r2SCAN+rVV10 predicts that CdAg$_{2}$SiSe$_{2}$S$_{2}$ (C2, monoclinic) has a density of 5.12 g/cm³, an energy above competing phases of 36 meV/atom and a cohesive energy of 3.48 eV/atom.
r2SCAN's bands fitted to HSE06's (with spin-orbit coupling) gives Ag$_{2}$Ca$_{4}$O$_{7}$ (P2$_{1}$/c, monoclinic) a band gap of the bands used, in HSE06 with spin-orbit coupling of 1.80 eV.
r2SCAN predicts that Pt$_{2}$MnSe$_{6}$ (P$\bar{3}$1m, trigonal) has a net moment of 0.00 μB per atom.
r2SCANh predicts that Zn2SiS4 (I-42m) has an energy of formation of -0.92 eV per atom.
r2SCAN gives vanadium aluminium carbide MAX phase (P6$_{3}$/mmc, hexagonal) a mean linear thermal expansion at 300 K in the full quasi-harmonic approximation by r2SCAN of 7.1 10⁻⁶/K and a share of the positive part of the expansion at 300 K that modes with a negative Grüneisen parameter cancel, by r2SCAN of 0.00 %. Experimentally, it has a linear thermal expansion coefficient of 9.4 10⁻⁶/K (211 MAX phase, polycrystal, dilatometry).
r2SCAN predicts that NbCoB2 (Pnma) has a largest atomic moment of 1.13 μB, a magnetisation of 0.00 T, a size of the spin polarisation at Fermi level of 0.00 % and a lead of parallel spins over the best other order of -19 meV per magnetic atom.
Meep, on r2SCAN gives InZr$_{3}$C$_{2}$ (P6$_{3}$/mmc, hexagonal) a contrast of the mask's dense lines of 96.0 % and a mask's difference in best focus between two pitches of 6.0 nm.
r2SCAN gives the MoGd$_{2}$O$_{6}$(221) surface (C2/c, monoclinic) a surface energy of 0.89 J/m².
r2SCAN+rVV10 gives La4Bi2Te (I-42d) a shear modulus of 28 GPa and a Young's modulus of 72 GPa.
r2SCAN+rVV10 predicts that chromium antimony trisulfide (Pnma, orthorhombic) has a net moment of 0.60 μB per atom.
r2SCAN predicts that Nb$_{2}$AcCsO$_{7}$ (P4/mmm, tetragonal) has a volume of 16.0 Å³ per atom.
HSE06 predicts that Ca$_{3}$BO$_{3}$As (P6$_{3}$/mmc, hexagonal) has a theoretical least direct gap of 3.05 eV.
HSE06 gives BeZn$_{3}$Te$_{4}$ (P$\bar{4}$3m, cubic) a complexity factor of the holes in HSE06 of 2.0, a hole mass in HSE06, in the lightest direction of 0.48 mₑ, a hole mass in HSE06, in the heaviest direction of 0.48 mₑ, a least vertical distance from the holes' band to the next, near its edge, in HSE06 of 0.00 eV, an assured complexity factor of the holes in HSE06 of 2.0 and an assured density-of-states mass of the holes in HSE06 of 0.77 mₑ.
r2SCAN gives Ti2AlN (P63/mmc) a shear modulus of 130 GPa and a Young's modulus of 310 GPa. When it is measured, the shear modulus is 120 GPa (211 MAX phase) and the Young's modulus is 285 GPa (polycrystal, resonant ultrasound spectroscopy).
r2SCAN predicts that In$_{2}$Pt$_{8}$P (P4/mmm, tetragonal) has a shear modulus of 68 GPa and a Young's modulus of 185 GPa.
r2SCAN+DMFT at 600 K with no U on the anions predicts that Ti$_{4}$CN$_{3}$ (I4/mmm, tetragonal) (double counting: following, bands: r2scan, kelvin: 600, wavelength: 633) has a paramagnet's gap in DMFT's optics of 0.0 eV, a reflectance at 633 nm by DMFT of 50 %, an absorption coefficient at 633 nm by DMFT of 39.6 per μm, a weight of the conductivity under 0.5 eV by DMFT, as a share of the bands' of 94 %, a solar absorptance of a metal's flat surface by DMFT of 39 % and a daylight transmittance of a 10 nm film by DMFT of 64.6 %.